| crystal | space group | case | theory | remark | result | lab value |
|---|---|---|---|---|---|---|
| BaAlGaSe4 | Ama2 | +3% uniaxial strain along [001], other dimensions held | GLLB-SC | - | calculated band-gap energy 4.1 eV | - |
| orthorhombic Mo2ZrO8 | - | - | DFT-PBEsol | - | calculated band-gap energy 3.1 eV | - |
| orthorhombic LaS2 | Pma2, no. 28 | - | DFT-r2SCAN | - | crystal density 4.870 g/cm3; nearest-neighbor distance averaged over all atoms 2.759 angstrom; unit-cell parameter a 8.103 angstrom; unit-cell edge length b 4.115 angstrom; unit cell dimension c 8.304 angstrom; average first-shell bond length around the S site 2.837 angstrom | LaS2 (cubic): density = 4.9 g/cm³ (theoretical density) |
| orthorhombic AlTlSrTeSe3 | Aem2, no. 39 | - | DFT-r2SCAN | - | volume per atom 32 Å3/atom | - |
| NbCd2 | P6/mmm | - | DFT-HSE06 | - | ΔEf 0.3 eV atom⁻¹ | - |
| CsIrS2 | R-3m | - | PET-MAD-S 1.6 (machine-learned potential) | - | ΔEf -0.8 eV atom⁻¹ | - |
| rhombohedral Au2NiSr | R3m, no. 160 | - | LAK | - | near-Fermi-level density of states (DOS, window half-width ≈ 0.2 eV) 0.514 states/eV per atom; mean carrier speed at the Fermi energy 5.390 10⁵ m/s | - |
| hexagonal ZrScN | P-6m2, no. 187 | (11-20)-plane biaxial strain: -0.75% | DFT-PBEsol | without LO-TO splitting | ω_max(Γ) 563 cm^-1 | - |
| Ge6SiO8 | F-43m | - | DFT-HSE06 | - | calculated band-gap energy 3.5 eV | - |
| NiGe | Pmmn | - | PET-MAD-S 1.6 (machine-learned potential) | - | volume per atom 13 Å3/atom | NiGe (Pnma): volume = 13.40 Å³/atom (diffraction) |
| orthorhombic ordered Ba0.5Sr0.5MnSnSb | Amm2, no. 38 | - | vdW-DF-cx | doubtful: it includes the strain energy of another functional's geometry | ΔEf -0.3 eV atom⁻¹ | - |
| rhombohedral LuFrSe2 | R-3m, no. 166 | - | LDA+SOC | doubtful: it includes the strain energy of another functional's geometry | ΔEf -1.6 eV atom⁻¹ | - |